{"formula": "Li4GaBSb2", "sg": "R-3m", "case": "at 6 GPa", "xc": "PBE", "ΔV/V_0 [%]": -12.21}
{"formula": "Sn2GeSiO8", "sg": "I-4, No. 82", "xc": "PBEsol", "mass per unit volume [g/cm^3]": 6.401, "average nearest-neighbor distance ⟨d_NN⟩ [Å]": 1.785, "a [Å]": 4.754, "length of lattice vector c [Å]": 10.70, "mean distance between the tin site and the 8 closest atoms [Å]": 2.200}
{"formula": "Se", "sg": "P3121, No. 152", "xc": "PBEsol", "directionally averaged hole effective mass (harmonic mean) [m0]": 0.207, "observed": "hole mass 1.4 m_e (trigonal, density-of-states)"}
{"formula": "Ag4AuCuSn2", "sg": "Amm2, No. 38", "xc": "PBE", "remark": "doubtful: it includes the strain energy of another functional's geometry", "formation energy [eV/atom]": 0.02}
{"formula": "HgZnS2", "sg": "P3m1", "case": "at 8 GPa", "xc": "LDA", "mean atomic volume [A^3/atom]": 19.7}
{"formula": "PbSiCSn", "sg": "Pmm2, No. 25", "case": "cell parameters taken from GeSiCSn", "xc": "PBEsol", "average nearest-neighbor distance ⟨d_NN⟩ [Å]": 2.095, "mean distance between the lead site and the 2 closest atoms [Å]": 2.528}
{"formula": "MoVS4", "sg": "P-6m2, No. 187", "xc": "LDA", "remark": "doubtful: it includes the strain energy of another functional's geometry", "formation energy [eV/atom]": -1.08}
{"formula": "HfTiC2", "sg": "P4/mmm", "xc": "PBEsol", "remark": "without LO-TO splitting", "highest Γ-point phonon frequency [cm-1]": 653}
{"formula": "PtMg2", "sg": "Fm-3m, No. 225", "xc": "PET-OMat-S (machine-learned potential)", "lowest optical phonon frequency at Γ (imaginary shown as negative) [cm-1]": 187.9}
{"formula": "tetragonal PbTiO3", "sg": "P4mm, No. 99", "case": "under uniaxial strain of +0.8% in the [110] direction", "xc": "PBEsol", "directionally averaged hole effective mass (harmonic mean) [m0]": 0.470, "E(ε) − E(0) [meV/atom]": 0.473, "applied uniaxial stress (σ > 0 for tension) [GPa]": 1.353}
{"formula": "Al2PAs", "sg": "P3m1", "xc": "PBEsol+D3(BJ)-ATM", "directionally averaged hole effective mass (harmonic mean) [m0]": 0.359}
{"formula": "AuCrTe2", "sg": "P-3m1, No. 164", "xc": "LAK", "magnetic moment [μB/atom]": 0.80}
{"formula": "V2SiN2S2", "sg": "P-6m2, No. 187", "xc": "r2SCAN+rVV10", "mean atomic volume [A^3/atom]": 11.5}
{"formula": "beta-Si3N4", "case": "input structure in space group P63/m", "xc": "HSE06", "calculated minimum direct energy gap [eV]": 6.004, "observed": "Si3N4 (cubic spinel, Fd-3m): band gap 4.8 eV (powder, soft X-ray absorption and emission spectroscopy)"}
{"formula": "KCdCO3F", "sg": "P-6m2, No. 187", "xc": "LDA", "formation energy [eV/atom]": -1.98}
{"formula": "Al2PSb", "sg": "P-4m2, No. 115", "xc": "PBE", "mass per unit volume [g/cm^3]": 3.406, "average nearest-neighbor distance ⟨d_NN⟩ [Å]": 2.494, "a [Å]": 4.142, "length of lattice vector c [Å]": 5.872, "mean distance between the aluminum site and the 4 closest atoms [Å]": 2.542}